HSE06 gives the Cu vacancy (V_Cu) in Cu2InAlSe4 (space group I-42m) a transition level ε(0/-1) measured from the VBM of 0.08 eV and a transition level ε(0/-1) measured down from the CBM of 1.10 eV.

r2SCAN+rVV10 gives the (011) facet of SrLaBi2S6 (space group P21/c) (S termination above S and Bi) a S surface-atom displacement along the outward normal, referenced to the slab center of -0.10 Å.

r2SCAN+rVV10 with HSE06 band edges gives a substitutional As impurity at the S site (As_S) in boron disulfide (BS2) (space group P21/c) (on the 4e position, fractional coordinates 0.39, 0.74, 0.78) a no-phonon line energy for hole trapping by the defect in charge state -1 of 2.14 eV, a reorganization energy for hole capture by the q = -1 defect of 0.15 eV, an avg. phonon energy (h⁺ capture at q = -1) of 87 meV, a classical barrier for nonradiative hole capture in charge state -1 of 6.50 eV, a PL band maximum ħω_max for radiative capture of a VBM hole in charge state -1 of 1.99 eV and a spectral width of the emission at T = 300 K (h⁺ capture, initial q = -1) of 0.28 eV.

r2SCAN+rVV10 predicts that the (100) facet of Cs3CdCl5 (space group I4/mcm) (Cs (out of CsCl2) termination above 2 Cl (out of CsCl2) and CsCdCl, from the bulk band edges) has an ionization energy of 4.59 eV.

r2SCAN with HSE06 band edges gives a substitutional Ti impurity at the Sn site (Ti_Sn) in cassiterite (stannic oxide) a ZPL energy for electron capture by the +1 charge state of 2.49 eV, a reorganisation energy λ for electron capture by a centre of charge +1 of 1.01 eV, an average phonon energy ⟨ħω⟩ for electron trapping at a defect of charge +1 of 53 meV, a lower bound on the electron–phonon coupling strength (Huang–Rhys S) for electron capture at defect charge +1 of 19.0, a classical CC-diagram barrier to nonradiative electron trapping by a defect of charge +1 of 0.55 eV and an emission maximum assuming radiative electron capture by a center of charge +1 of 1.49 eV.

r2SCAN with HSE06 band edges predicts that the Li vacancy (V_Li) in lithium hexafluorotantalate (LiTaF6) (space group R-3) (under the most favorable growth conditions for the defect) has a formation energy (charge +1, Fermi level at VBM) of 1.32 eV, a formation energy (charge 0, Fermi level at VBM) of 2.61 eV and a formation energy (charge -1, Fermi level at VBM) of 4.15 eV.

r2SCAN predicts that Sc5As4Se (space group Immm) has a Sc–As nearest-neighbor distance of 2.68 Å and a Sc–Se nearest-neighbor distance of 2.73 Å.

r2SCAN+rVV10 gives the (10-11) surface of Bi3Te4 (space group R-3m) (ending in Te over Bi, Te and Bi) a Te surface-atom displacement along the outward normal, referenced to the slab center of -0.53 Å.

r2SCAN with HSE06 band edges gives Ga on the Ag site (Ga_Ag) in chalcopyrite silver thiogallate (remark: further charges may be stable) a transition level ε(+2/+1) measured from the VBM of 1.35 eV, a transition level ε(+2/+1) measured down from the CBM of 0.89 eV, a transition level ε(+1/0) measured from the VBM of 1.42 eV and a transition level ε(+1/0) measured down from the CBM of 0.83 eV.

HSE06 predicts that the (101) facet of MgBeSi2P4 (space group I-4) (Mg termination above P and Si, from the bulk band edges) has an E_vac − E_CBM of 3.17 eV.

r2SCAN predicts that the (10-10) facet of Nb2CAs MAX phase (As (out of Nb2As) termination above 2 Nb (out of Nb2As) and 2 C) has an isotropic part of the surface stress tensor (positive for tension) of 1.6 N/m.

HSE06 predicts that a Sn–Sn defect pair (Sn_Hf–Sn_Hf) in m-hafnia (remark: some electrons of Sn_Hf–Sn_Hf(-4) may be the host's own; the host may rearrange around Sn_Hf–Sn_Hf(-4); shallow levels aren't counted) has a minimum stable defect charge q of -4 e.

r2SCAN+rVV10 predicts that the (001) facet of La7GaBi2N2 (space group I4/mmm) (La termination above Bi) has an E_vac − EF of 2.64 eV.

r2SCAN gives La2Cu2O5 (space group Pbam) a volume per atom of 12.4 Å³/atom. Measurements on it find a volume of 12.44 Å³/atom (10 K, diffraction).

r2SCAN predicts that Ba2Bi2O7 (space group Imma) has a ΔHf of -1.83 eV atom⁻¹.

r2SCAN gives the (101) surface of SrCu2(BO3)2 (space group I4/mcm) (ending in O over Cu, from the bulk band edges) an E_vac − E_CBM of 3.65 eV.

r2SCAN predicts that tin(IV) selenite (Sn(SeO3)2) (space group P21/c) has a Se–O nearest-neighbor distance of 1.70 Å and a Sn–O nearest-neighbor distance of 2.05 Å.

r2SCAN predicts that the (010) surface of Ta7Mo (space group C2/m) (ending in Ta7Mo over Ta7Mo) has a specific surface energy of 2.64 J/m^2.

r2SCAN gives the (010) facet of FeAl2 (space group Fddd) (Al termination above Fe) a specific surface energy of 2.18 J/m^2.

r2SCAN predicts that the (110) facet of Pd2AuBi (space group Fm-3m) (Pd2AuBi termination above Pd2AuBi) has an E_vac − EF of 4.64 eV.

r2SCAN gives ZnGeAsP (space group I212121) a volume per atom of 21.2 Å³/atom.

r2SCAN with HSE06 band edges predicts that Mg on La's site in H-LaBO3 (space group P21/m) (remark: further charges may be stable) has a number of unpaired electrons per defect of charge 0 of 1 and a number of unpaired electrons per defect of charge -1 of 0.00.

HSE06 predicts that Cl on O's site in BaLu2O4 (space group Pnma) (site 4c at 0.29 0.25 0.85) has a transition level ε(+1/0) measured from the VBM of 4.69 eV and a transition level ε(+1/0) measured down from the CBM of 0.03 eV.

r2SCAN+U gives the (010) facet of Ca2ScWO6 (space group P21/c) (O termination above O and Ca) a specific surface energy of 1.39 J/m^2.